DFT results

AgF2H in R-3m, at 4 GPa by DFT-PBEsol → volume per atom 11 Å³ per atom
ZrAl2PbO6 in R32, rhombohedral by optB86b-vdW → calculated band-gap energy 2.2 eV
Ga2Co2Se5 in P-3m1, trigonal by r2SCAN+rVV10 (remark: doubtful) → electronic DOS in a window of about ±0.2 eV centered on the Fermi energy 0.208 states/eV per atom
VSi2C3 in Cmc21, orthorhombic, Cmc21 order with 44% unlike pairs by DFT (r2SCAN) → volume per atom 11 Å³ per atom
PtPdFeMg in Pmmm, orthorhombic by DFT (r2SCAN) → electronic DOS in a window of about ±0.4 eV centered on the Fermi energy 0.515 states/eV per atom, spin polarization near the Fermi level -57.42 %, highest spin moment of any atom 3.387 Bohr magnetons
V2Sc2AsP3O16 in Cm, monoclinic, spins alternating (001) planes by DFT (r2SCAN) → mass per unit volume 3.716 g/cm³, mean nearest-neighbour distance 1.640 Å
CoRu3W4 in I4/mmm, tetragonal by OFR2 → electronic DOS in a window of about ±0.2 eV centered on the Fermi energy 0.924 states/eV per atom
Ga7Nb10 in P-31m, trigonal by r2SCAN+SOC → E_f -0.4 eV per atom
ordered Rb1.5K0.5ZnPb in Pm, monoclinic, -2.25% biaxial strain in the (001) plane by CAM-B3LYP → calculated band-gap energy 2.6 eV
Al4CuPt2 in R-3m, rhombohedral by vdW-DF (remark: doubtful: it includes the strain energy of another functional's geometry) → E_f -0.8 eV per atom
Li2Ba2STeF2 in P4mm, tetragonal by PET-MAD-S 1.6 (machine-learned potential) → softest optical mode frequency at q = 0 (negative if unstable) 71.08 cm^-1
β-dichromium nitride in P-31m, trigonal by DFT (r2SCAN) → volume per atom 10 Å³ per atom [experiment: volume 9.97 Å³/atom (diffraction)]